DFT results

Calculations on the W-Cu-Ni compound WCuNi₂ (I-4m2, #119) with DFT-LDA yield a volume of 12 Å^3/atom.
Calculations on Rb₂MnGeS₄ (I-42m, #121) with SevenNet-l3i5 (machine-learned potential) yield a Debye temperature from elastic constants of 183.9 K.
Calculations on Cs₂SeF₂Cl₄ (I4/mmm, #139) (+1.5% [110] uniaxial strain) with r2SCAN meta-GGA yield a total (electronic + ionic) dielectric constant of 7.
With rev-vdW-DF2, we obtain for r-BN (R3m, #160) (external pressure of 1.5 GPa) a volume of 9 Å^3/atom. When BN (F-43m) at ambient pressure is measured, the volume is 5.91 Å³/atom (diffraction).
With DFT (PBEsol), we obtain for AgBC4N4 (P-43m) (+0.75% uniaxial strain along [111]) a volume of 18 Å^3/atom.
With PET-OMat-S (machine-learned potential), we obtain for Pb₄SSe₂Te (P2/m, #10) a minimum optical phonon frequency ω_min at the Γ point (imaginary modes negative) of -46.16 cm^-1.
Calculations on Hg₂SeTe (R3m, #160) with SG4 yield a volume of 32 Å^3/atom.
Calculations on Ag₃VS₃Se (R3m, #160) with r2SCAN meta-GGA yield a computed E_gap of 0.8 eV.